DFT (PBEsol) run on HfTa3Se8 [I-42m] (remark: doubtful) finished: average DOS within approximately ±0.4 eV of the Fermi level = 0.787 states/eV per atom
DFT (PBEsol) run on Ga2AsCl [Pmn21], +2.25% shear strain between [001] and [010] finished: average DOS within approximately ±0.2 eV of the Fermi level = 0.056 states/eV per atom, ΔE vs. the undeformed cell = 0.961 meV per atom, tangential stress = 0.649 GPa
SevenNet-l3i5 (machine-learned potential) run on ordered ZnS0.5Se0.5 [P-4m2], -1.5% strain along [100], no Poisson relaxation finished: ΔE vs. the undeformed cell = 1.671 meV per atom, uniaxial normal stress (compression negative) = -1.645 GPa
rev-vdW-DF2 run on PbSnZnTe3 [P3m1] (remark: doubtful) finished: average DOS within approximately ±0.2 eV of the Fermi level = 0.125 states/eV per atom
MACE-MPA-0 (machine-learned potential) run on GaSc3O6 [R3] finished: volume per atom = 11.5 Å3/atom
MACE-MPA-0 (machine-learned potential) run on CrFeNi2 [Pmmm] finished: volume per atom = 11.4 Å3/atom
DFT-LDA run on MnFeCo2Ni4 [Pmm2] finished: magnetization M = 1.30 μB per atom
GFN1-xTB (tight binding) run on NbPtSe4 [P2/m], at 6 gigapascals (remark: doubtful: it relaxed to a cell whose proportions differ from the given one's by over 8%) finished: volume per atom = 16.8 Å3/atom
DFT (PBEsol) run on TaS2 (tantalum disulfide), free-standing 2D crystal finished: cell length a = 3.297 angstrom, average nearest-neighbor distance ⟨dNN⟩ = 2.460 angstrom, out-of-plane distance between the outermost atoms = 3.117 angstrom, minimum distance from S to its nearest neighbors = 2.460 angstrom, longest S–X distance (X = first-shell neighbor) = 2.460 angstrom
HSE06@PBE run on ordered Si0.5Ge0.5 [R-3m], +0.5% uniaxial deformation along [0001] finished: calculated VBM–CBM gap = 0.95 eV; vs experiment: Si0.5Ge0.5 (alloy, amorphous): optical gap 1.45 eV (film, hydrogenated a-Si,Ge:H, about 50 at.% Ge, glow discharge, Tauc plot)
RPBE run on SnGeSiN4 [I212121] (remark: doubtful) finished: directionally averaged hole effective mass (harmonic mean) = 1.826 m_0
rigid-ion Morse (force field) run on MgZn7O8 [R3m], -1.5% biaxial strain in the (10-10) plane, other dimensions held finished: ΔE vs. the undeformed cell = 5.649 meV per atom, average in-plane stress (tensile positive) = -5.336 GPa
MACE-MPA-0 (machine-learned potential) run on stishovite (SiO2) [P42/mnm], -1.2% uniaxial strain along [110] finished: volume per atom = 8.0 Å3/atom; vs experiment: unstrained SiO2 (P42/mnm): volume 7.76 Å³/atom (diffraction)
DFT (PBEsol) run on LaScB4C4 [P4/m], in the LaYB4C4 lattice finished: average DOS within approximately ±0.2 eV of the Fermi level = 0.208 states/eV per atom
DFT-LDA run on rutile vanadium dioxide [P42/mnm] finished: average DOS within approximately ±0.2 eV of the Fermi level = 0.669 states/eV per atom, spin polarization around the Fermi energy = 44.41 %, maximum spin magnetic moment on a single atom = 0.845 μ_B
PET-MAD-S 1.6 (machine-learned potential) run on ordered AlP0.5As0.5 [F-43m] finished: incompressibility = 73 GPa
DFT (PBEsol) run on Re2AgGa [P4/mmm], at 8 GPa finished: volume per atom = 14.2 Å3/atom
DFT (PBE) run on CaLi2 [Fd-3m], at 1.5 gigapascals finished: cell length a = 8.494 angstrom, volumetric mass density = 1.170 g/cc, average nearest-neighbor distance ⟨dNN⟩ = 3.176 angstrom, mean distance between the lithium site and the 6 closest atoms = 3.003 angstrom; vs experiment: CaLi2 (Fd-3m) at ambient pressure: a = 8.856 Å (diffraction)
PBE+D3(BJ) run on ScTaSb2Cl2 [P2/m] finished: volume per atom = 23.0 Å3/atom
B3LYP run on CuFeC2O6 [R-3] finished: magnetization M = 0.50 μB per atom
SevenNet-0 (machine-learned potential) run on TiSiO4 (titanium orthosilicate) [F-43m], initialized in the F-43m phase finished: polycrystalline shear modulus in the Voigt-Reuss-Hill approximation = 24.45 GPa, aggregate Young's modulus Y (VRH) = 68.61 GPa, elastic stiffness c11 = 139.1 GPa, elastic stiffness c12 = 106.9 GPa, elastic stiffness c44 = 32.38 GPa, isotropic Poisson ratio (VRH) = 0.403
DFT (r2SCAN) run on tetragonal strontium titanate [I4/mcm] finished: lowest zone-centre optic mode frequency (negative when imaginary) = -88.02 cm-1
DFT (PBE) run on NbAlC2 [P4/mmm], in the HfAlC2 lattice finished: average DOS within approximately ±0.2 eV of the Fermi level = 0.290 states/eV per atom, mean magnitude of the group velocity on the Fermi surface = 4.443 10⁵ m/s
DFT (PBEsol) run on Cd6SeTe5 [P-3m1] finished: formation energy per atom = -0.28 eV per atom
DFT-LDA run on PbZnSSe [Amm2] finished: average DOS within approximately ±0.2 eV of the Fermi level = 0.318 states/eV per atom, mean magnitude of the group velocity on the Fermi surface = 4.483 10⁵ m/s
DFT (PBE) run on cubic CsPbBr3 [Pm-3m] finished: calculated minimum direct band gap = 1.526 eV
DFT (PBEsol) run on CuAlO2 [I-42d] finished: cell length a = 4.514 angstrom, unit-cell parameter c = 8.524 angstrom, volumetric mass density = 4.686 g/cc, average nearest-neighbor distance ⟨dNN⟩ = 1.853 angstrom, minimum distance from O to its nearest neighbors = 1.774 angstrom, longest O–X distance (X = first-shell neighbor) = 1.774 angstrom; vs experiment: CuAlO2 (delafossite, R-3m): density 5.06 g/cm³
DFT (PBE) run on ordered Al0.5Ga0.5N [R-3m] finished: polycrystalline shear modulus in the Voigt-Reuss-Hill approximation = 163.2 GPa, aggregate Young's modulus Y (VRH) = 396.2 GPa, elastic stiffness c11 = 513.8 GPa, elastic stiffness c12 = 114.0 GPa, elastic stiffness c13 = 65.99 GPa
DFT (PBE) run on ordered Sn0.25Ge1.75C [Cm] finished: volumetric mass density = 5.685 g/cc, average nearest-neighbor distance ⟨dNN⟩ = 2.027 angstrom, cell length a = 13.44 angstrom, unit-cell edge length b = 3.560 angstrom, unit-cell parameter c = 8.576 angstrom, conventional unit cell angle β = 106.0 °
EAM (force field) run on Fe2Co2Pd3Ni [P2/m], biaxial ε∥ = +1.6%, (001) plane finished: volume per atom = 13.0 Å3/atom
DFT (PBEsol) run on YInBN3 [C2/m] finished: mean distance between the boron site and the 6 closest atoms = 1.989 angstrom
PET-MAD-S 1.6 (machine-learned potential) run on L12 PaIr3, biaxial ε∥ = +1.2%, (001) plane finished: lowest zone-centre optic mode frequency (negative when imaginary) = 106.2 cm-1